Computed values

According to GGA-PBE, Au1 Pd1 (R-3m) (remark: doubtful: it includes the strain energy of another functional's geometry) has a formation energy of 0.0 eV per atom.

According to rVV10, Cr1 P2 Se8 V1 (C2) has a formation energy of -0.2 eV per atom.

At the PBE+D3(BJ) level, a sheet of Br1 Cl1 Ni1 (R3m) (thickness 1 layer) shows a formation energy of -0.6 eV per atom.

At the GGA-PBE level, Nb2 Se3 (P21/m) shows a formation energy of -0.9 eV per atom.

According to r²SCAN, C1 Hf1 N2 Ti2 (Imm2) has a formation energy of -1.7 eV per atom.

At the LDA level, a sheet of hafnium(IV) sulfide (P63/mmc) (thickness 1 layer) shows a formation energy of -1.5 eV per atom.

At the GGA-PBE level, 3C-carborundum (F-43m) (remark: doubtful: it includes the strain energy of another functional's geometry) shows a formation energy of -0.3 eV per atom. As measured, it has a formation enthalpy of -73.1 kJ/mol (give or take 0.033, at 298 K).

At the GGA-PBEsol level, PtCuSn2 (Pnnm) shows a formation energy of -0.4 eV per atom.

At the LAK level, hexagonal trisodium bismuthide (P63/mmc) (remark: doubtful: it includes the strain energy of another functional's geometry) shows a formation energy of -0.4 eV per atom. In the lab, it shows a formation enthalpy of -180 kJ/mol (powder, experimental enthalpy quoted from thermochemical tables).

According to r2SCAN+D3(BJ)-ATM, Pt3 S2 Se4 (R3) (remark: doubtful: it relaxed to a cell whose proportions differ from the given one's by over 8%) has a formation energy of -0.5 eV per atom.

According to GGA-PBEsol, Pd1 S1 Se1 (Pca21) has a formation energy of -0.3 eV per atom.

At the r²SCAN level, C1 Hf4 N3 (Cmmm) shows a formation energy of -1.7 eV per atom.

According to GGA-PBEsol, La3Si2 (P4/mbm) has a formation energy of -0.7 eV per atom.

According to r²SCAN, Hf3 N5 Zr2 (R-3m) has a formation energy of -1.9 eV per atom.

According to rVV10, BaGa4Sn (P3m1) (remark: doubtful: it includes the strain energy of another functional's geometry) has a formation energy of -0.3 eV per atom.

At the SevenNet-l3i5 (machine-learned potential) level, N2 W1 Zr1 (P-6m2) shows a formation energy of -0.6 eV per atom.